First-principles data

HfPt8 (I4/mmm, no. 139) by r2SCAN meta-GGA → formation energy per atom -0.57 eV/atom
Zn3SSeTe (Imm2, no. 44) by DFT (PBEsol) (remark: without LO-TO splitting) → highest Γ-point phonon frequency 279 cm-1
Hf6NO (P-3) by r2SCAN meta-GGA → average DOS within approximately ±0.4 eV of the Fermi level 0.479 states/eV per atom
InGa6As6Sb (R3m, no. 160), at 2 GPa by optB88-vdW → calculated bandgap 0.00 eV
CaHgAs (C2/m) by HISS → directional harmonic mean hole mass ⟨1/mh*⟩⁻¹ 0.357 m₀
Mg2Zn2S3Te (R3m, no. 160) by DFT (PBEsol) → softest optical mode frequency at q = 0 (negative if unstable) 28.80 cm-1
Cu2CoCrO4 (P-3m1, no. 164), up-up-down spin configuration by HSE06 hybrid DFT → magnetization M 0.12 μB/atom
C14H10In2Cl4O4 (P-1), on the lattice of C14H10Al2Cl4O4 by r2SCAN+D3(BJ) → calculated Eg (direct) 3.499 eV
Ir4Pt6Ni2CuAu3 (P1, no. 1) by MACE-MPA-0 (machine-learned potential) → average volume per atom 15.1 Å^3/atom
MgScAg2 (P4/mmm) by optB88-vdW → average DOS within approximately ±0.2 eV of the Fermi level 0.611 states/eV per atom, Fermi-surface average of vF 5.447 10⁵ m/s
Mn3STe2 (Imm2, no. 44) by r2SCAN meta-GGA (remark: not the ground state) → formation energy per atom -0.70 eV/atom
CdSc2SnO6 (R3) by DFT (PBEsol) → B0 167 GPa
PSnF7 (P-1, no. 2) by r2SCAN+rVV10 → B0 27 GPa
Sn3As4 (P-43m, no. 215) by PBEsol+D3 → electron effective mass 0.25 m₀
In7GaP5Sb3 (R3m) by r2SCAN meta-GGA → formation energy per atom -0.28 eV/atom
In7GaTe3Se5 (P3m1, no. 156), at 4.5 GPa by PBEsol0 → calculated bandgap 1.29 eV
Hf2OCl5 (I4/mmm, no. 139), (001) in-plane biaxial strain of -1% by mBEEF → average DOS within approximately ±0.2 eV of the Fermi level 0.316 states/eV per atom
Ti3CrTe6 (R-3) by r2SCAN+rVV10 → formation energy per atom -0.77 eV/atom
KBaAs (F-43m), on the lattice of KBaSb by DFT (PBEsol) → calculated Eg (direct) 1.164 eV
Ta7In (Cmmm, no. 65) by DFT-LDA → average DOS within approximately ±0.2 eV of the Fermi level 0.796 states/eV per atom
CaTlO6I (P312) by MACE-MPA-0 (machine-learned potential) → formation energy per atom -1.26 eV/atom
CsScCuF6 (P312, no. 149) by DFT (PBEsol) → average volume per atom 18.2 Å^3/atom
PbTeWO6 (P3, no. 143) by r2SCAN meta-GGA (remark: doubtful: two programs disagree under PBEsol) → electron effective mass 0.97 m₀
FeSi2 (Cmce), +3% biaxial strain in the (100) plane, other dimensions held by TASK → directional harmonic mean hole mass ⟨1/mh*⟩⁻¹ 0.276 m₀; vs measured: unstrained FeSi2 (Cmce): hole mass 0.9 m_e (multi-band fit to Udono's measured conductivity)
Pb3CdSe4 (Amm2, no. 38) by evGW0@PBEsol (remark: doubtful) → extinction coefficient k at 589 nm 1.326
VFeCoGa (P4/nmm, no. 129) by r2SCAN meta-GGA (remark: doubtful: the cells may be in different spin or electronic states, so their differences needn't come from the stated change) → average volume per atom 12.0 Å^3/atom
YMnC (P42/mmc, no. 131) by PBEsol+DMFT (remark: not the ground state) → highest long-lived on-site d-electron moment in the paramagnetic (PM) phase 2.996 Bohr magnetons, largest unscreened (instantaneous) d-shell local moment 3.272 Bohr magnetons
LaPt2Si2 (I4/mmm) by DFT (PBEsol) → formation energy per atom -1.07 eV/atom
TaW5Mo (Fmm2, no. 42) by MACE-MPA-0 (machine-learned potential) → average volume per atom 16.3 Å^3/atom
hcp Al (P63/mmc, no. 194) by HSE06 hybrid DFT → average DOS within approximately ±0.2 eV of the Fermi level 0.372 states/eV per atom, Fermi-surface average of vF 16.55 10⁵ m/s, polycrystalline shear modulus in the Voigt-Reuss-Hill approximation 22.06 GPa, Hill-averaged Young's modulus 60.56 GPa, ΔE relative to Pm-3n -42.45 meV per atom, ν (Hill average) 0.373; vs measured: Al (Fm-3m): Poisson's ratio 0.33 (>99.5% pure); Al (fcc, Fm-3m): shear modulus 26.2 GPa (99.996 mass% purity), Young's modulus 70 GPa
δ-VPO5, uniaxially strained by +2% along [001], zero transverse strain by DD-r2SCANH → calculated bandgap 4.49 eV
Pd6AuPt (P4/mmm, no. 123) by EAM (force field) → average volume per atom 14.9 Å^3/atom